Compound & Symmetry & Functional & Remark & Calculated band gap [eV] & experiment \\
\hline
MgPbF6 & R-3, no. 148 & r²SCAN & - & 4.05 & - \\
CrGaZnO4 & Imma, no. 74 & r2SCAN+U & - & 3.05 & - \\
TaLaCa2N4 & Pmn21, no. 31 & r²SCAN & - & 2.53 & - \\
CaMn(PO4)2 & C2/m & r2SCAN+U & - & 1.92 & - \\
AgTmS2 & I41md, no. 109 & r²SCAN & 4f levels left out & 1.32 & - \\
strontium zirconium oxide & Imma, no. 74 & r²SCAN & - & 4.15 & - \\
LaWN3 & R3c & r²SCAN & - & 1.47 & band gap 1.2 eV (powder) \\
Ca3Ni2O7 & Cmc21 & r2SCAN+U & - & 0.00 & - \\
perovskite potassium magnesium trifluoride & - & r²SCAN & - & 8.30 & - \\
C15 Co2Y & - & r²SCAN & - & 0.00 & band gap 0 eV (a metal, no gap) \\
SrYO4B & Pnma, no. 62 & r²SCAN & - & 4.80 & - \\
GaCdAgTe3 & Cm, no. 8 & r2SCAN+rVV10 & - & 0.30 & - \\